Calculated properties

Crystal, Symmetry, Case, lab value, Method, Remark, Top optical phonon [cm⁻¹]
La3YO8, Cm, on the lattice of YLu3O8, -, HSE06, without LO-TO splitting, 1148
YZn2Ga2, I4/mmm, at 1.5 GPa, -, HSE06, without LO-TO splitting, 266
monoclinic indium sulfide, C2/m, -, "In2S3 (tetragonal defect spinel, I41/amd): highest zone-centre phonon 367 cm⁻¹ (Raman scattering)", r2SCAN+D3(BJ), without LO-TO splitting, 371
tetragonal Ti2PbCaO6, P4mm, -, -, PBEsol, without LO-TO splitting, 833